optB88-vdW predicts that Mn_In (site 2 of 2) in monoclinic VInO4 (space group C2/m, #12) (1-in-4 replacement) (remark: doubtful) has a calculated widest gap near the Fermi level of 0.956 eV. r2SCAN0 gives In3Sc3Y2N8 (space group C2/m, #12) a calculated widest gap near the Fermi level of 3.574 eV and a calculated gap between filled and empty levels of 3.574 eV. r2SCAN predicts that I_Te^{0} in Sr4GeTeI2 (space group P2/m, #10) (supercell of 32 atoms) has a calculated widest gap near the Fermi level of 0.350 eV and a calculated gap between filled and empty levels of 0.000 eV. GFN1-xTB (tight binding) gives V_Cl^{0} (site 2 of 3) in AgCl (space group R3m, #160) (supercell of 24 atoms) a calculated widest gap near the Fermi level of 1.630 eV and a calculated gap between filled and empty levels of 0.000 eV. In the lab, undoped AgCl (phase not stated) shows a band gap of 3.2 eV (50 K). HSE06 predicts that Cd_Cu in 3R beta-CuCNS (space group R3m, #160) (6.25% Cd-doped) has a calculated widest gap near the Fermi level of 1.558 eV, a calculated gap between filled and empty levels of 1.156 eV, a net spin moment of the cell of 1 μB and a largest spin moment on one atom of 0.215 μB. Experiment gives undoped CuCNS (beta, hexagonal (rhombohedral), R3m) a band gap of 3.6 eV (powder, UV-visible absorption). HSE06 gives H4MnO2Br2 (space group C2/m, #12) (remark: not the ground state) a calculated widest gap near the Fermi level of 4.538 eV, a calculated gap between filled and empty levels of 4.538 eV and a largest spin moment on one atom of 4.575 μB. HISS predicts that Ti substituting for V in LuVO4 (space group Cmcm) (1 in 6) has a calculated widest gap near the Fermi level of 4.006 eV, a calculated gap between filled and empty levels of 1.487 eV, a net spin moment of the cell of 1 μB and a largest spin moment on one atom of 0.474 μB. Experimentally, undoped LuVO4 (I41/amd) has a band gap of 3.8 eV (single crystal). LDA predicts that Bi_Hg in stannite HgCu2SiTe4 (1-in-5 replacement) has a calculated widest gap near the Fermi level of 0.421 eV and a calculated gap between filled and empty levels of 0.000 eV. vdW-DF-C09 gives Cu2AgPS4 (space group Pmn2_1, #31) a calculated widest gap near the Fermi level of 1.359 eV and a calculated gap between filled and empty levels of 1.359 eV. DD-r2SCANH gives NbTaO5 (space group C2, #5) a calculated widest gap near the Fermi level of 4.781 eV and a calculated gap between filled and empty levels of 4.781 eV. N12-SX predicts that S_O (site 2 of 2) in a sheet of CoSb2O3Br2 (1-in-12 replacement) (remark: not the ground state) has a calculated widest gap near the Fermi level of 3.548 eV, a calculated gap between filled and empty levels of 3.548 eV, a net spin moment of the cell of 12 μB and a largest spin moment on one atom of 2.641 μB. PBEsol+D3(BJ) gives Ga2ZnO4 spinel a calculated widest gap near the Fermi level of 2.555 eV and a calculated gap between filled and empty levels of 2.555 eV. PBEsol gives Zr substituting for In (site 1 of 2) in CdIn2SeTe3 (space group P1) (1 in 10) a calculated widest gap near the Fermi level of 0.899 eV and a calculated gap between filled and empty levels of 0.000 eV. PBEsol gives a neutral Cd vacancy (site 2 of 2) in YCd2SbO6 (space group R3) (40-atom cell) a calculated widest gap near the Fermi level of 2.094 eV and a calculated gap between filled and empty levels of 0.000 eV. r2SCAN gives Ag_Ca in ZnCaO2 (space group Pnma, #62) (1-in-8 replacement) a calculated widest gap near the Fermi level of 1.764 eV and a calculated gap between filled and empty levels of 0.318 eV. HSE06 gives MoW3S5Te3 (space group Pm, #6) a calculated widest gap near the Fermi level of 0.230 eV and a calculated gap between filled and empty levels of 0.230 eV. LDA+U gives Ag substituting for Sn in Sr3Sn2O7 (space group Cmcm) (1 in 8) a calculated widest gap near the Fermi level of 1.304 eV and a calculated gap between filled and empty levels of 0.034 eV. HSE06 predicts that Be_Te in hexagonal GaTe (6.25% Be-doped) has a calculated widest gap near the Fermi level of 0.750 eV and a calculated gap between filled and empty levels of 0.000 eV. In experiments on GaTe (P63/mmc), the smallest direct gap is 1.45 eV (film, optical transmission). HSE06 predicts that NaCsSe (space group P4/nmm, #129) has a calculated widest gap near the Fermi level of 3.016 eV and a calculated gap between filled and empty levels of 3.016 eV. r2SCANh predicts that V_Pb^{0} in PbCs2Cl2At2 (space group I4/mmm, #139) (supercell of 35 atoms) has a calculated widest gap near the Fermi level of 3.422 eV, a calculated gap between filled and empty levels of 0.278 eV and a largest spin moment on one atom of 0.144 μB. r2SCAN predicts that Tl2Cd4Ag2S7Cl (space group Cm, #8) (pair in the close arrangement) has a calculated widest gap near the Fermi level of 0.693 eV and a calculated gap between filled and empty levels of 0.429 eV. r2SCAN gives a neutral O vacancy (site 1 of 5) in Y6TaNbO14 (space group C2/m) (44-atom cell) a calculated widest gap near the Fermi level of 2.315 eV and a calculated gap between filled and empty levels of 1.188 eV. LDA predicts that TaKO3 (space group C2/c, #15) has a calculated widest gap near the Fermi level of 3.368 eV and a calculated gap between filled and empty levels of 3.368 eV. Measurements on TaKO3 (perovskite, Pm-3m) find a band gap of 3.6 eV. MN15 gives Cl_Br in MgRbSbBr6 (space group P312, #149) (2.78% Cl-doped) a calculated widest gap near the Fermi level of 5.230 eV and a calculated gap between filled and empty levels of 5.230 eV.